Computed values

With PBEsol+D3(BJ), we obtain for Mg4CdZnS6 (magnesium cadmium zinc sulfide) (P2/m) an electron effective mass of 0.30 electron masses. With GGA-PBEsol, we obtain for Sc2InAlN4 (C2/m) a formation energy of -1.3 eV per atom. With BEEF-vdW, we obtain for YScSb (yttrium scandium antimonide) (P4/nmm) a volume of 26 Å³ per atom. Calculations on Zn5S3TeSe (P1) with GGA-PBEsol yield an electron effective mass of 0.13 electron masses. Calculations on LaYO4 (lanthanum yttrium oxide) (P1) ((010)-plane biaxial strain: +4.5%) with PBEsol0 yield a volume of 14 Å³ per atom. With MACE-MPA-0 (machine-learned potential), we obtain for ordered KBaAs0.5P0.5 (P-4m2) an energy of mixing from KBaP and KBaAs in the F-43m structure of 1.437 meV/atom. With Hartree-Fock, we obtain for ordered Cs1.5K0.5AgSb (Pm) a shear modulus (Hill average) of 4.26 GPa, a Young's modulus (Hill average) of 11.39 GPa, a highest zone-centre vibration of the computed cell of 159.4 cm⁻¹, an energy of mixing from K2AgSb and Cs2AgSb in the Cmcm structure of 12.84 meV/atom, a Poisson's ratio (Hill average) of 0.336 and a longitudinal speed of sound in a polycrystal of 2.120 km/s. With GGA-PBEsol, we obtain for BeAg2SnSe4 (I-42m) (remark: without LO-TO splitting) a highest zone-center phonon of 501 cm⁻¹. With r²SCAN, we obtain for Rb2MgSiSe4 (I-42m) (constrained to the Rb2MgSiS4 lattice) a lowest optical phonon at the zone centre (negative if imaginary) of 72.02 cm⁻¹. With rev-vdW-DF2, we obtain for ordered PbCdS0.5Se1.5 (Pm) a calculated smallest direct gap of 0.581 eV. With DFT-LDA, we obtain for Ga2SSe2 (Imm2) ((001)-plane biaxial strain: -1%) a calculated smallest direct gap of 1.228 eV. Calculations on ordered Ga0.5In0.5S (R3m) with DFT-LDA yield a volume of 20 Å³ per atom. Calculations on φ-AgIn2 (I4/mcm) with GGA-PBEsol yield a formation energy of -0.1 eV per atom. With GGA-PBEsol, we obtain for YBiO4 (yttrium bismuth oxide) (C2/c) a transverse speed of sound in a polycrystal of 2.770 km/s and an elastic Debye temperature of 391.9 K. Calculations on VRu2Zn intermetallic (P4/mmm) (at a pressure of 16 GPa) with r²SCAN yield a lattice constant a of 2.939 Å, a lattice constant c of 5.808 Å, a density of 10.54 g/cm³, a mean distance to the nearest neighbour of 2.527 Å, a shortest distance from Ru to its first shell of neighbours of 2.519 Å and a longest distance from Ru to its first shell of neighbours of 2.962 Å. Calculations on Rb3AuBr2 (rubidium gold bromide) (I4/mmm) with r²SCAN (remark: without LO-TO splitting) yield a highest zone-center phonon of 89 cm⁻¹. With GGA-PBEsol, we obtain for NbW3 intermetallic (Immm) a lowest optical phonon at the zone centre (negative if imaginary) of 153.1 cm⁻¹, an electron-phonon coupling constant λ of 0.181 and an electrons' mean free path at 300 K of 25.90 nm. Calculations on hexagonal lithium antimonide with PBEsol+D3 yield a volume of 19 Å³ per atom. Experiment gives Li3Sb (P63/mmc) a volume of 19.88 Å³/atom (diffraction). With GGA-PBEsol, we obtain for TlAlCl2F4 (C2/m) a static dielectric constant of 9. With HISS, we obtain for MoSiGe (P3212) (+1.5% biaxial strain in the (0001) plane) a calculated band gap of 0.6 eV. With LAK, we obtain for SnGeCO6 (P312) a formation energy of -1.0 eV per atom. Calculations on AgMnO2 (silver manganese oxide) (C2/m) with PET-OMat-S (machine-learned potential) (remark: not the ground state) yield a lowest optical phonon at the zone centre (negative if imaginary) of 82.17 cm⁻¹. Calculations on IrIn2 intermetallic (C2/m) ((001)-plane biaxial strain: +1.5%) with r²SCAN yield a volume of 20 Å³ per atom. Calculations on TaSi3Ge4 (R3m) with GGA-PBEsol yield a volume of 22 Å³ per atom. With PET-OMat-S (machine-learned potential), we obtain for IrNiCu2 intermetallic (Pmm2) a formation energy of 0.1 eV per atom. With r²SCAN, we obtain for germanium disulfide (Fdd2) (remark: doubtful: two programs disagree under PBEsol) a lattice constant a of 11.20 Å and a lattice constant c of 7.919 Å. As measured, it has a = 11.66, b = 22.34, c = 6.86 Å (diffraction, on the paper's own axes). With vdW-DF-cx, we obtain for RbLi2SbBr6 (R-3) ((0001)-plane biaxial strain: -1.6%) a volume of 32 Å³ per atom. Calculations on Mg3Al intermetallic (Pm-3m) with HSE (remark: doubtful) yield a mean Fermi velocity of 10.78 10⁵ m/s. With vdW-DF-cx, we obtain for BaLaZr2O6 (barium lanthanum zirconium oxide) (P4/mmm) (remark: doubtful: it includes the strain energy of another functional's geometry) a formation energy of -3.5 eV per atom. Calculations on TaTiSi (tantalum titanium silicide) (P-62m) (constrained to the ZrTiSi lattice) with r²SCAN yield a density of states within about 0.2 eV of the Fermi level of 0.854 states/eV per atom. With HSE, we obtain for CaAgRhH6 (calcium silver rhodium hydride) (F-43m) a calculated smallest direct gap of 4.642 eV. With GGA-PBEsol, we obtain for VWCu2 intermetallic (Cmmm) a volume of 13 Å³ per atom.